Computed values

We ran HSE06 on tetragonal F7Tl3Zn2 in No. 139 and found that its theoretical direct gap Eg^dir is 4.83 eV.
When orthorhombic NSeTa in No. 59 is calculated with HSE06, the theoretical direct gap Eg^dir is 0.67 eV.
We ran PBE0 on monoclinic F5PbSb in No. 8 and found that its theoretical direct gap Eg^dir is 6.60 eV and its ρ is 5.80 g/cm3.
We ran HSE06 on Ba3Tm2O6 in C2/m (remark: 4f levels left out) and found that its theoretical direct gap Eg^dir is 4.03 eV.
We ran HSE06 on LaLuO3 in R3c and found that its theoretical direct gap Eg^dir is 5.90 eV, its ρ is 7.96 g/cm3 and its energy relative to the most stable decomposition products is 17 meV atom⁻¹. In experiments on LaLuO3 (Pnma), the optical gap is 5.6 eV (at an unstated temperature, on a single crystal).
When rhombohedral Ca4Mn3O7 in No. 166 is calculated with r2SCAN+U, the theoretical direct gap Eg^dir is 3.25 eV.
We ran HSE06 on Ag3SbS3 in P63 and found that its theoretical direct gap Eg^dir is 2.36 eV.
When monoclinic As2CrO7 in No. 4 is calculated with r2SCANh, the theoretical direct gap Eg^dir is 1.94 eV and the ρ is 3.88 g/cm3.
When trigonal AgC2KN2 in No. 162 is calculated with r2SCAN, the theoretical direct gap Eg^dir is 3.12 eV.
When tetragonal MgRb2S4Si in No. 122 is calculated with HSE06, the theoretical direct gap Eg^dir is 3.77 eV.
When hexagonal KNbO2 in No. 194 is calculated with HSE06, the theoretical direct gap Eg^dir is 2.28 eV.
When hexagonal Au3KS2 in No. 186 is calculated with HSEsol, the theoretical direct gap Eg^dir is 2.99 eV and the ρ is 6.90 g/cm3.